First-principles data

trigonal Ti2Ni3Cu in No. 164, neutral missing Cu atom (v_{Cu}), 36-atom supercell, elemental reference states; LDA (remark: doubtful: it includes the strain energy of another functional's geometry); formation energy E_f 1.99 eV
tetragonal Tl2CdGeSe4 in No. 121; r2SCAN+rVV10; computed bandgap energy 0.93 eV; vs measured: band gap = 1.52 eV (polycrystal, 300 K, optical absorption)
tetragonal Ca4AlSn3 in No. 140, (101) surface, thickness t = 13.3 Å; GGA-PBEsol; work function Φ 3.25 eV
orthorhombic Ga2Al2PAs3 in No. 25, neutral missing As atom (v_{As}) (site 2 of 2), 32-atom host supercell; r²SCAN (remark: doubtful: the moment doesn't fit the electron count, so bands are partly filled on this k-mesh); net spin magnetisation per cell 0.778 μ_B; maximum site-projected spin moment 0.119 μ_B
Cu2Co2Cl6IBr in P1; LDA (remark: doubtful: it includes the strain energy of another functional's geometry); ΔE_mix vs. P1 CuCoCl3I and P1 CuCoCl3Br 0.590 meV per atom
ScAu, (110) film, roughly 14 Å in thickness, outermost Sc sites occupied by Li; r²SCAN; work function Φ 3.53 eV
rhombohedral VMoMnFeAl in No. 160, neutral missing Mn atom (Va_{Mn}), 35-atom host supercell; r2SCAN+rVV10; N(E) within ~0.4 eV of EF 0.616 states/eV per atom
trigonal HfSnSe4 in No. 164, Ga incorporated on the Sn sublattice (Ga_{Sn}), substituted fraction x = 1/6; r2SCAN+D3(BJ) (remark: doubtful: the moment doesn't fit the electron count, so bands are partly filled on this k-mesh); net spin magnetisation per cell 0.810 μ_B; maximum site-projected spin moment 0.094 μ_B
tetragonal Zr2AuGe2 in No. 127; HSE06; N(E) within ~0.2 eV of EF 0.290 states/eV per atom
trigonal Ba2SeH2 in No. 164, neutral H interstitial (H_{i}), 30-atom host supercell; r²SCAN; computed largest spacing between adjacent energy levels near the Fermi level 2.554 eV; computed electronic gap between occupied and empty levels 0.000 eV
hexagonal YbAuIn in No. 189, (10-10) surface, thickness t = 20.2 Å; GGA-PBEsol (remark: doubtful); N(E) within ~0.2 eV of EF 1.854 states/eV per atom
Nb4VMn5 in P4/mmm, (110) surface, 8.5 Å film; MACE-MPA-0 (machine-learned potential); surface energy γ 1.98 J/m^2
monoclinic PdCo3SiGe3 in No. 8, Pt incorporated on the Pd sublattice (Pt_{Pd}), substituted fraction x = 1/4; r2SCAN+SOC; N(E) within ~0.4 eV of EF 0.518 states/eV per atom
tetragonal Fe6Co in No. 139, (101) surface, thickness t = 8.3 Å; PET-OMat-S (machine-learned potential); surface energy γ 2.68 J/m^2
V2MoMn, (110) film, slab thickness of about 8 Å; GGA-PBEsol; a 4.162 Å; b-axis length 5.886 Å; mean nearest-neighbour distance 2.454 Å; z_max − z_min of the atomic positions 6.218 Å
rhombohedral Mg2Zn5STe6 in No. 160, neutral Zn on the Mg site (Zn_{Mg}) (next to 1 S and 3 Te), 42-atom supercell, elemental reference states; LDA (remark: doubtful: it includes the strain energy of another functional's geometry); formation energy E_f 0.85 eV
cubic MgPt6Pd in No. 225, neutral interstitial H (H_{i}), 32-atom host supercell; r²SCAN; maximum atomic displacement in the host lattice 0.065 Å
orthorhombic CaMgIn in No. 62; HSE06; N(E) within ~0.4 eV of EF 0.500 states/eV per atom
trigonal PdPtSb2 in No. 164, (10-10) surface, thickness t = 14.3 Å; rev-vdW-DF2; work function Φ 4.65 eV
tetragonal TaP in No. 109, Bi incorporated on the P sublattice (Bi_{P}), substituted fraction x = 1/18; MACE-MPA-0+D3(BJ) (machine-learned potential); substitution energy 4.17 eV
HfOsAs in P-62m, (10-10) surface, 5.6 Å film; MACE-MPA-0 (machine-learned potential); surface energy γ 1.87 J/m^2
hexagonal CaHgSn in No. 186, (10-10) surface, thickness t = 4.2 Å; HSE06 (remark: doubtful: it includes the strain energy of another functional's geometry); surface energy γ 0.79 J/m^2
orthorhombic K3Ta2NbO9 in No. 65, neutral missing Ta atom (v_{Ta}), 30-atom host supercell; HSE06; net spin magnetisation per cell 5 μ_B; maximum site-projected spin moment 0.993 μ_B
BaCuSn in P4/nmm, Zr substituting for Ba, 1 in 8; PET-MAD-S 1.6 (machine-learned potential); substitution energy 0.50 eV